First-principles data

r2SCAN gives Ca4N2HI (R-3m) a lowest optical phonon at the zone centre (negative if imaginary) of 64.28 cm⁻¹, a mean electronic relative permittivity of 5.061, a long-wavelength refractive index (mean over directions) of 2.250 and a birefringence (extraordinary less ordinary index) of -0.013.
HISS predicts that B4P2AsSb (P-4m2) has a computed smallest direct gap of 1.785 eV, a hole mass (harmonic mean over directions) of 0.248 m_e, a shear modulus (Hill average) of 147.7 GPa, a Young's modulus (Hill average) of 336.5 GPa, an elastic constant C11 of 369.0 GPa and an elastic constant C12 of 21.43 GPa.
r2SCAN+D3(BJ) gives GaS (R-3m) a lattice constant a of 3.586 Å, a lattice constant c of 23.17 Å, a density of 3.931 g/cm³, a mean distance to the nearest neighbour of 2.328 Å, a shortest distance from S to its first shell of neighbours of 2.328 Å and a longest distance from S to its first shell of neighbours of 2.328 Å. In experiments on it, a = 3.605, c = 23.45 Å (3-layer polytype, powder X-ray diffraction). In experiments on GaS (P63/mmc), the density is 3.86 g/cm³ (298 K).
r2SCAN+rVV10 predicts that ordered W0.5Mo0.5S2 (P-6m2) (-3% uniaxial strain along [11-20], other dimensions held) has a computed smallest direct gap of 1.788 eV. As measured, unstrained W0.5Mo0.5S2 (alloy, P63/mmc) has a smallest direct gap of 1.86 eV (300 K, A exciton transition energy, exciton binding not added).
vdW-DF-cx gives the cadmium magnesium zinc selenide Cd2Mg3ZnSe6 (P1) a computed band gap of 1.66 eV.
r2SCAN predicts that YPd6Ga intermetallic (P4/mmm) has a resistivity from phonons at 300 K (in the basal plane) of 30.52 μΩ cm, a resistivity from phonons at 300 K (along c) of 25.67 μΩ cm, an electron-phonon coupling constant λ of 0.344 and an electrons' mean free path at 300 K of 8.854 nm.
HSE12 predicts that Mg3Zn2O5 (I4/mmm) has a computed band gap of 4.54 eV.
HSE06 gives In3AlP3Sb (Pmm2) (+3% biaxial strain in the (100) plane, other dimensions held) a mean distance to the nearest neighbour of 2.553 Å, a shortest distance from In to its first shell of neighbours of 2.591 Å and a longest distance from In to its first shell of neighbours of 2.840 Å.
PBEsol gives SiSn (P63mc) (at 1 GPa) a volume of 26.5 Å³/atom.
LDA+SOC predicts that ScZrRhCu intermetallic (F-43m) (+0.75% biaxial strain in the (001) plane) has a density of states within about 0.2 eV of the Fermi level of 0.782 states/eV per atom and a mean Fermi velocity of 3.724 10⁵ m/s.
HSE06 predicts that SrNiSn3 intermetallic (Fmm2) has a volume of 24.4 Å³/atom. Measurements on SrNiSn3 (I4mm) find a volume of 24.44 Å³/atom (diffraction).
r2SCAN+D3(BJ) predicts that SbPO2F6 (P-1) (remark: without LO-TO splitting) has a highest zone-center phonon frequency of 1212 cm-1.
LDA gives CdZnHg2SeTe3 (Cm) (remark: doubtful: it includes the strain energy of another functional's geometry) an energy of mixing from CdHg3SeTe3 and CdZn3SeTe3 in the R3m structure of 3.503 meV/atom.
PET-OMAD-S (machine-learned potential) predicts that Cd2Zn3S2Se3 (R3m) has a bulk modulus of 61 GPa.
PBEsol gives Ti2Cr intermetallic (Cmcm) (-1.5% biaxial strain in the (001) plane, other dimensions held) a lowest optical phonon at the zone centre (negative if imaginary) of 115.8 cm⁻¹.
r2SCAN+rVV10 gives GaBNAs (Amm2) (on the lattice of AlBNAs) a computed band gap of 1.66 eV.
HSE12 gives VW3CN3 (P-6m2) a computed band gap of 0.00 eV.
r2SCAN predicts that ilmenite-type MnSnO3 (R-3) (remark: not the ground state) has a volume of 12.0 Å³/atom. Experiment gives MnSnO3 (R-3) a volume of 12.02 Å³/atom (diffraction).
r2SCAN gives the cesium sodium aluminum hydride Cs2NaAlH6 (Fm-3m) a volume of 15.9 Å³/atom.
SG4 predicts that the vanadium niobium carbide V4NbC4 (I4/m) has a density of states within about 0.2 eV of the Fermi level of 0.693 states/eV per atom.
MACE-MPA-0 (machine-learned potential) gives BaMgZn2 (Amm2) a volume of 28.0 Å³/atom.
PBEsol predicts that Ba4SiGeO8 (Pmn21) has a computed band gap of 4.43 eV.
r2SCAN gives zincblende Si0.5Ge0.5 (at 3 GPa) a shear modulus (Hill average) of 66.28 GPa, a Young's modulus (Hill average) of 162.1 GPa, an elastic constant C11 of 162.4 GPa, an elastic constant C12 of 65.02 GPa and an elastic constant C44 of 81.50 GPa.
mBJ gives SrAl2Te4 (P4/nbm) a mean electron effective mass of 0.31 m_e.
MACE-MPA-0 (machine-learned potential) gives In3SbSe2 (I4/mmm) a volume of 26.8 Å³/atom.
PBEsol predicts that Ag2HgSiSe3Te (Cm) (+1.5% biaxial strain in the (001) plane) (remark: without LO-TO splitting) has a highest zone-center phonon frequency of 383 cm-1.
AM05 predicts that V2In (I4/mmm) (on the lattice of V2Al) has a density of states within about 0.2 eV of the Fermi level of 0.729 states/eV per atom and a mean Fermi velocity of 3.276 10⁵ m/s.
vdW-DF3-opt2 gives the calcium bismuth selenide CaBiSe3 (C2/m) a volume of 30.7 Å³/atom.
r2SCAN gives In2Ga2AlSb5 (I-4m2) (remark: without LO-TO splitting) a highest zone-center phonon frequency of 320 cm-1.
r2SCAN gives the gold copper indium telluride AuCuIn2Te4 (I-4) a formation energy of -0.33 eV/atom.
HSE06 predicts that Zr2N (I41/amd) (+1.5% biaxial strain in the (001) plane) has a volume of 16.5 Å³/atom.
r2SCAN+D4 predicts that AuLaO2 (P63/mmc) (remark: without LO-TO splitting) has a highest zone-center phonon frequency of 424 cm-1.